Calculated properties

We ran DFT-PBEsol on AlGa$_3$As$_4$ [Pm$\bar{3}$m, no. 221] (remark: doubtful) and found that its density of states within about 0.4 eV of the Fermi energy is 0.469 states/eV per atom. We ran PBE+D3(BJ) on MoWS$_4$ [C2/m, no. 12] and found that its average layer-to-layer distance is 6.049 Å. When CdHgS$_2$(1 1 0) [Pmn2$_1$, no. 31] (film 14.6 angstroms in thickness) is calculated with DFT-r2SCAN, the surface formation energy is 0.30 J/m^2. When a neutral vacancy on the Si sublattice in SnSiO$_4$ [Cmmm, no. 65] (+1.5% biaxial strain in the (001) plane ({001} in the parent tetragonal cell), 24-atom supercell) is calculated with DFT-PBEsol, the mean outward NN displacement Δr around the defect is 0.217 Å and the largest atomic shift in the host crystal is 0.366 Å. When a neutral vacancy on the K sublattice in potassium tetrachloropalladate [P4/mmm, no. 123] (referenced to the elemental phases, 28 atoms per supercell, biaxial ε$_∥$ = +0.75% in (001)) is calculated with DFT-PBEsol, the defect formation energy is 4.50 eV. When Mn$_2$Fe$_2$Co(0 1 0) [Cm, no. 8] (film 4.8 angstroms in thickness) is calculated with DFT-PBEsol (remark: doubtful), the electron work function is 4.14 eV. When In$_4$AlSb$_5$(1 0 0) [Imm2, no. 44] (film 9.1 angstroms in thickness) is calculated with DFT-PBEsol, the CBM depth below vacuum is 3.93 eV. When a neutral W vacancy (site 2 of 2) in MgZnW2O8 [P2] (24-atom cell) is calculated with DFT-r2SCAN, the total spin magnetic moment of the cell is 6 μ_B and the largest on-site spin moment is 1.193 μ_B. We ran DFT-r2SCAN on NiFe(10$\bar{1}$0) [R$\bar{3}$m, no. 166] (film 5.7 angstroms in thickness) and found that its magnetization M is 1.86 μ_B/atom. As measured, CsScCl3 (P63/mmc) has a volume of 28.28 Å³/atom (diffraction). We ran DFT-PBE on CsScCl$_3$ [Pm$\bar{3}$m, no. 221] and found that its atomic volume is 27.7 Å3/atom. When the (10-10) surface of Ta2NbN3 [P-62c] (4.5 Å film) is calculated with DFT-r2SCAN (remark: doubtful: it includes the strain energy of another functional's geometry), the surface formation energy is 3.38 J/m^2. When a neutral vacancy on the W sublattice in WTaO$_4$ [P$\bar{4}$2$_1$m, no. 113] (vs. pure elements, 24 atoms/cell) is calculated with DFT-PBE, the defect formation energy is -0.30 eV.